Calculated properties

tetragonal CdI2 in P4_2/nmc / MACE-MPA-0+D3(BJ) (machine-learned potential) / volume per atom: 39.6 Å^3/atom [experiment: CdI2 (P3m1): volume = 35.48 Å³/atom (diffraction)]
tetragonal Zn2SSe in P-4m2, +1.2% uniaxial strain along [001] / DFT-LDA / volume per atom: 20.3 Å^3/atom